Computed values

We ran SCAN on monoclinic ordered Sn0.375Si0.5Ge0.125 in #8 and found that its enthalpy of formation is 0.23 eV atom⁻¹.
When hexagonal TaMo2C3 in #187 is calculated with PBE, the D(E) averaged from about 0.4 eV below to about 0.4 eV above EF is 0.402 states/eV per atom.
We ran PBE+D3(BJ) on Ta substituting for Nb in Nb2CS2 in R-3m (7.14% Ta) and found that its D(E) averaged from about 0.4 eV below to about 0.4 eV above EF is 0.284 states/eV per atom.
We ran PBE on rhombohedral ordered In0.5Ga0.5AlO3 in #155 and found that its effective mass of electrons is 0.28 m_0.
When the (001) surface of monoclinic HfO2 in P21/c (7.8 Å film) is calculated with LDA (remark: doubtful: the cells may differ in a second way, such as a distortion that only some of them made, so their differences needn't come from the stated change), the valence band maximum below the vacuum level is 7.53 eV.
When monoclinic Ni3In2Sb2 in #12 is calculated with PET-OMat-S (machine-learned potential), the enthalpy of formation is -0.17 eV atom⁻¹.
We ran HSE06@PBE on elpasolite cesium sodium indium chloride and found that its calculated min. direct gap is 4.467 eV. Experiment gives it an optical gap of 4.9 eV (powder, UV-vis absorption).
When the (11-20) surface plane of trigonal ordered Mg0.25Cd0.25Zn0.5O in #156 (film 6.7 angstroms in thickness) is calculated with PBE, the ⟨dNN⟩ is 1.955 Å, the vertical distance between the film's topmost and bottommost nuclei is 5.604 Å and the smallest interatomic separation is 1.869 Å.